DFT results

Formula & Symmetry & System & expt. & Theory & Remark & Volume [Å³ per atom] \\
\hline
Fe$_6$ZnGe & P4/mmm & +1.6% biaxial strain in the (001) plane & - & SevenNet-0 (machine-learned potential) & - & 12 \\
YHfAu$_2$Ge$_2$ & P$\bar{3}$m1 & - & - & r²SCAN & doubtful: it relaxed to a cell whose proportions differ from the given one's by over 8% & 20 \\
Y$_2$Ga$_3$Al$_3$ & Pmmm & - & - & MACE-MPA-0 (machine-learned potential) & - & 19 \\
Nb$_2$TaV$_3$ & R$\bar{3}$m & - & - & SevenNet-0 (machine-learned potential) & - & 16 \\
Hg$_2$Ga$_2$Se$_3$Te & R3m & - & - & r2SCAN+D3(BJ) & - & 29 \\
magnesium telluride & R$\bar{3}$m & - & MgTe (P63mc): volume = 33.00 Å³/atom (diffraction) & LDA & - & 31 \\
CaPtP & P63/mmc & - & - & PBEsol & - & 20 \\
NiSn$_2$ & Fm$\bar{3}$m & - & - & HISS & - & 20 \\
CdZn$_4$S$_4$Se & Imm2 & - & - & optPBE-vdW & - & 22 \\
SnPb$_3$S$_3$Se & R3m & - & - & LDA & - & 25 \\
Y$_2$N & P$\bar{3}$m1 & - & - & HSE06 & - & 21 \\
Pb3Sn3SeS5 & Cm & +0.75% biaxial strain in the (100) plane & - & MACE-MPA-0 (machine-learned potential) & - & 28 \\
cubic perovskite calcium ferrate(IV) & - & - & - & MACE-MPA-0 (machine-learned potential) & - & 12 \\
BiNbO4 & Cmc21 & +0.75% uniaxial strain along [010] & unstrained BiNbO4 (P-1): volume = 13.55 Å³/atom (diffraction) & HSE06 & - & 14 \\
Te$_2$AsPCl$_2$ & Pm & - & - & PET-MAD-S 1.6+D3(BJ) (machine-learned potential) & - & 27 \\
Pb$_5$S$_4$Te & R$\bar{3}$m & +1% biaxial strain in the (11-20) plane & - & r²SCAN & - & 28 \\
Zr$_2$SSe$_2$Te & Pm & - & - & BEEF-vdW & - & 29 \\
KMnF$_2$Cl$_2$ & P4/mmm & - & - & PBEsol & - & 20 \\
La$_2$BiO$_3$ & C2/m & - & - & r²SCAN & - & 23 \\
C14 Be$_2$Mo & P6$_3$/mmc & - & - & HSE06 & - & 10 \\
Ba$_2$ZrSnO$_6$ & Fm$\bar{3}$m & at 6 GPa & - & r²SCAN & - & 14 \\
TaTiHf$_4$Si$_4$ & P4/m & - & - & r²SCAN & - & 17 \\
Ba2Rh & P63mc & - & - & HSE12 & - & 44 \\
CsRbLi$_2$Se$_2$ & P4mm & - & - & r²SCAN & - & 28 \\